With DFT (PBEsol), we obtain for Ag2CdSiTe4 [I-42m] an enthalpy of formation of -0.12 eV/atom.

With DFT (r2SCAN), we obtain for Zn5S3Se2 [R-3m] a DOS within ~0.2 eV of E_F of 0.114 states/eV per atom.

Calculations on ScLaYAg [#99] with DFT (PBEsol) yield an enthalpy of formation of -0.12 eV/atom.

With rVV10, we obtain for rhombohedral MoS2 a theoretical band gap of 0.83 eV.

With DFT (r2SCAN), we obtain for FeCo2Ni5 [#10] an enthalpy of formation of -0.03 eV/atom.

Calculations on CsRbTe [#216] with DFT (r2SCAN) yield a mean atomic volume of 56.3 A^3/atom.

With DFT (PBEsol), we obtain for BaPdO3 [C2/m] (remark: doubtful) a conduction-band effective mass of 1.07 m0.

Calculations on AgAuSn [#216] with WC (remark: doubtful: it includes the strain energy of another functional's geometry) yield an enthalpy of formation of -0.08 eV/atom.

As measured, Fe3Ge (Pm-3m) has a saturation moment per atom of 1.65 μB (cubic L1_2 (ε1), 0 K). Calculations on Fe3Ge [Pm-3m] with DFT (LDA) yield a net magnetic moment μ of 1.55 μB/atom.

Calculations on HfZr5Ga3N3 [#8] with r²SCAN+rVV10+SOC yield an enthalpy of formation of -1.29 eV/atom.

With B3LYP, we obtain for ordered ZnSn0.5Ge0.5N2 [#82] a theoretical band gap of 2.27 eV.

With PET-OMat-S (machine-learned potential), we obtain for BaHfAs2 [R-3m] a C44 of 51.80 GPa, a ν_H of 0.258, a polycrystalline longitudinal elastic wave velocity v_l of 4.003 km s⁻¹, a polycrystalline transverse sound velocity of 2.288 km s⁻¹ and a θ_D from elastic constants of 252.4 K.

Calculations on YZrSnC [P63mc] with TPSS yield a mean atomic volume of 19.9 A^3/atom.

With hybrid DFT (HSE06), we obtain for ordered Sr0.5Ca0.5F2 [#65] a theoretical band gap of 8.60 eV.

In experiments on IrO2 (P42/mnm), a = 4.498, c = 3.154 Å (powder, X-ray diffraction peak positions) and the density is 11.7 g/cm³ (tetragonal, 298 K). Calculations on rutile IrO2 with DFT (r2SCAN) yield an a-axis length of 4.487 Å, a unit cell dimension c of 3.162 Å, a density ρ of 11.70 g/cm³, a mean nearest-neighbour (NN) spacing of 1.959 Å, a min. Ir–1NN distance of 1.959 Å and a largest Ir–ligand distance in the first coordination shell of 1.994 Å.

Calculations on Hg4STe3 [R3m] with DFT (r2SCAN) yield a density ρ of 7.645 g/cm³, a mean nearest-neighbour (NN) spacing of 2.739 Å, an a-axis length of 4.540 Å, a unit cell dimension c of 44.43 Å and a Hg-site bond length averaged over the 4 nearest neighbours of 2.783 Å.

With hybrid DFT (HSE06), we obtain for PdPt2Al3 [#123] a DOS within ~0.2 eV of E_F of 0.261 states/eV per atom.

With DFT (r2SCAN), we obtain for NdSF [#67] a maximum local spin moment of 2.710 Bohr magnetons.

With MACE-MPA-0+D3(BJ) (machine-learned potential), we obtain for N [C2221] (at 1 GPa) a lowest optical-branch frequency at the BZ center (negative for an imaginary mode) of 71.81 cm-1.

With r²SCAN+SOC, we obtain for WPt3Cu2 [P4/mmm] an enthalpy of formation of -0.21 eV/atom.

Calculations on Pb3GeSe8 [#10] with MS0 yield a DOS within ~0.4 eV of E_F of 0.487 states/eV per atom.

With AM05, we obtain for Zr2AgCu [P4/mmm] a DOS within ~0.2 eV of E_F of 0.913 states/eV per atom and a ⟨v_F⟩ of 4.462 10⁵ m/s.

Calculations on Pb5HgTe6 [#12] with SCAN+rVV10 yield an enthalpy of formation of -0.29 eV/atom.

Calculations on NaGeP [#186] with DFT (r2SCAN) yield a mean atomic volume of 21.5 A^3/atom.

Calculations on Ba2CaF6 [#71] with DFT (r2SCAN) yield an enthalpy of formation of -4.16 eV/atom.

Calculations on CaMgZn2Al [#119] with DFT (PBEsol) yield a mean atomic volume of 20.2 A^3/atom.

Calculations on In3NAs2 [#156] with DFT (PBEsol) yield a DOS within ~0.2 eV of E_F of 0.135 states/eV per atom.

With BEEF-vdW, we obtain for AgSc2AsSe2 [#119] a mean atomic volume of 28.9 A^3/atom.

Calculations on HfZr2Co3Zn3In3 [#44] (+1% (001) biaxial strain) with hybrid DFT (HSE06) yield a strain energy E_s of 0.982 meV/atom and an average in-plane stress (tensile positive) of 0.963 GPa.

Calculations on tetragonal SrMoO4 (biaxially strained by +4.5% in the (100) plane, cell otherwise fixed) with DD-RSH-CAM yield a theoretical band gap of 7.22 eV.

With DFT (r2SCAN), we obtain for Ru2Co2PtNi [#123] a density ρ of 12.36 g/cm³, a mean nearest-neighbour (NN) spacing of 2.540 Å, an a-axis length of 3.033 Å, a unit cell dimension c of 8.382 Å and a Ru-site bond length averaged over the 8 nearest neighbours of 2.522 Å.

Calculations on Si2Se2SO [#5] with GW (G0W0@r²SCAN) yield a theoretical band gap of 4.35 eV.